HSE06@PBE run on Li4Br3Cl in Pm-3m, [001]–[110] shear strain: +2.25% finished: theoretical electronic band gap = 6.3 eV
PBEsol run on AuK5O2I2 in Pbam, P = 2 GPa finished: maximum distance from O to its first-shell neighbors = 2.011 Å, volumetric change = -6.630 %
LDA run on Ga4SeS3, two-dimensional (2D) nanosheet, +1.6% in-plane uniaxial strain perpendicular to the shortest lattice vector finished: strain energy Es = 1.513 meV/atom, uniaxial stress as force per unit width (positive for tension) = 1.227 N/m
PBEsol run on SnZnCs6Se6 in Cm finished: volume = 40 Å^3/atom
PBEsol run on MgSnO2 in P21/m finished: a-axis length = 4.980 Å, lattice constant b = 3.508 Å, lattice constant c = 7.463 Å, density ρ = 4.577 g/cm3, mean distance to the closest neighbouring atom = 2.036 Å, lattice parameter β (conventional cell) = 103.1 °
PBEsol run on SnGe2Te3 in I4/mmm finished: volume = 28 Å^3/atom
GLLB-SC run on tetragonal ZrO2 finished: theoretical electronic band gap = 7.2 eV [experiment: band gap 5.8 eV (tetragonal)]
PBE run on K2BrI in P4/mmm, [100]–[001] shear strain: +2.25% finished: mean distance to the closest neighbouring atom = 3.575 Å, shortest bond length from I to its first coordination sphere = 3.681 Å, maximum distance from I to its first-shell neighbors = 3.707 Å
PBEsol run on BaSrMnSnO6 in P3m1 finished: magnetization M = 0.3 μ_B/atom
PBE run on Ni2TiHfSi4 in Pm, uniaxial ε_[100] = +2%, ε⊥ = 0 finished: mean distance to the closest neighbouring atom = 2.446 Å, shortest bond length from Hf to its first coordination sphere = 2.699 Å, maximum distance from Hf to its first-shell neighbors = 3.139 Å
HSE06@PBE run on SnS in Pnma, uniaxial ε_[001] = +2%, ε⊥ = 0 finished: theoretical electronic band gap = 1.0 eV [experiment: unstrained SnS (alpha-SnS, orthorhombic Pnma): band gap 1.05 eV]
PBEsol run on NbTlO3 in Pbcm finished: volume = 18 Å^3/atom
SevenNet-0 (machine-learned potential) run on RuMgP2 in R3m (remark: doubtful: it relaxed to a cell whose proportions differ from the given one's by over 8%) finished: frequency of the lowest Γ-point optical mode (negative values denote imaginary frequencies) = -60.98 cm^-1
PET-OMAD-S (machine-learned potential) run on Cd3SeTe2 in Cm, Cm chemical order, 39% hetero-pairs finished: formation enthalpy = -0.4 eV/atom
PBE+D3(BJ) run on MoW3S4Te4 in Pm, uniaxially strained by +2% along [010] finished: average DOS within approximately ±0.4 eV of the Fermi level = 0.322 states/eV per atom, strain energy Es = 3.779 meV/atom, stress along the uniaxial loading direction (positive for tension) = 2.752 GPa
r2SCAN run on BaSrO2 in R-3m, P = 4 GPa finished: theoretical electronic band gap = 2.9 eV
PBE run on Mo4Ge3Sn in R3m finished: theoretical electronic band gap = 0.0 eV
PBEsol run on TiHf4C2N3 in R3m finished: theoretical electronic band gap = 0.0 eV
PET-OMat-S (machine-learned potential) run on InCuNiCo in F-43m finished: elastic stiffness c11 = 124.9 GPa, elastic stiffness c12 = 137.7 GPa, elastic stiffness c44 = 62.08 GPa
LDA run on Hf3SnSe8 in C2/m finished: average DOS within approximately ±0.4 eV of the Fermi level = 0.264 states/eV per atom
PBE+D3(BJ) run on GeSi2O6 in C2, -2% (001) biaxial strain finished: me* = 0.63 m_e
PBE run on AgCuS in Cmcm, -2.4% biaxial strain in the (010) plane (remark: without LO-TO splitting) finished: highest Γ-point phonon frequency = 301 cm^-1
PBEsol run on TlScS2 in P63/mmc, -2% (10-10) biaxial strain (remark: without LO-TO splitting) finished: highest Γ-point phonon frequency = 364 cm^-1
PBEsol run on K2Mg3Ga3 in R3m finished: volume = 23 Å^3/atom
PBE run on HfSiO4 in P2, -2.25% uniaxial strain along [010], other dimensions held finished: theoretical electronic band gap = 4.8 eV [experiment: unstrained HfSiO4 (amorphous): band gap 6.0 eV]
PBE run on GaS, two-dimensional (2D) nanosheet (remark: without LO-TO splitting) finished: highest Γ-point phonon frequency = 348 cm^-1
PW91 run on Sn3Ag5Au4 in P3m1 (remark: doubtful: it includes the strain energy of another functional's geometry) finished: formation enthalpy = 0.0 eV/atom
PBEsol run on Ge3Si3N8 in P-6, uniaxially strained by +2% along [0001] finished: volume = 12 Å^3/atom
PET-OMAD-S (machine-learned potential) run on GeSi3 in R3m (remark: without LO-TO splitting) finished: highest Γ-point phonon frequency = 488 cm^-1 [experiment: Si0.75Ge0.25 (diamond-type random alloy, Fd-3m): highest zone-centre phonon 502 cm⁻¹ (film, 300 K, Raman scattering)]
PBEsol run on Al3Zn2 in C2/m, -1% (100) biaxial strain finished: volume = 15 Å^3/atom
MACE-MPA-0 (machine-learned potential) run on NiCoFe2B4 in Pm, -1.5% (100) biaxial strain finished: strain energy Es = 4.905 meV/atom, mean in-plane stress σ∥ (positive = tensile) = -6.896 GPa
PET-MAD-S 1.6+D3(BJ) (machine-learned potential) run on WO2 in P63/mmc finished: volume = 12 Å^3/atom [experiment: WO2 (P21/c): volume 11.09 Å³/atom (diffraction)]